Calculated properties

* Zn2RhTa in P4mm: PET-OMat-S (machine-learned potential) V/N 15.3 A^3/atom
* Al2GaInSb2As2 in Cm: PET-OMAD-S (machine-learned potential) V/N 27.0 A^3/atom
* Al4S4TeSe in Cm, -3% biaxial strain in the (100) plane: rVV10 V/N 22.7 A^3/atom
* HgMgTe2 in P-4m2: DFT-LDA V/N 33.0 A^3/atom
* MgZnO2 in P4/nmm, at 3 GPa: r2SCAN meta-GGA V/N 9.4 A^3/atom
* 3R-CuLaO2: r2SCAN meta-GGA V/N 18.1 A^3/atom; vs lab value: volume = 18.10 Å³/atom (diffraction)
* In2Al2SbAs3 in P-4m2, +0.75% uniaxial strain along [001]: DFT (PBEsol) V/N 26.8 A^3/atom
* VNa3S2Se2 in Cmm2: SevenNet-0 (machine-learned potential) V/N 41.9 A^3/atom
* AgMgSeSO6 in Cm: r2SCAN+D3(BJ) V/N 13.9 A^3/atom
* CdCa4SrTe6 in C2/m: r2SCAN meta-GGA V/N 32.7 A^3/atom
* Sr4CoAu in P4/mmm: rev-vdW-DF2 V/N 33.6 A^3/atom
* Mg3Ti4 in P6/mmm: EAM (force field) V/N 19.9 A^3/atom